DFT results

compound & symmetry & case & method & result & experimental value \\
\hline
SnGe₄Pb & P3m1 & - & hybrid DFT (HSE06) & theoretical energy band gap 0.0 eV & - \\
SiO₂ & C222₁ & under an applied pressure of 2 GPa & DD-r2SCANH & theoretical lowest direct band-gap energy E_dir 10.42 eV & SiO2 (P42/mnm) at ambient pressure: optical gap 8.75 eV (single crystal, 290 K, optical absorption threshold) \\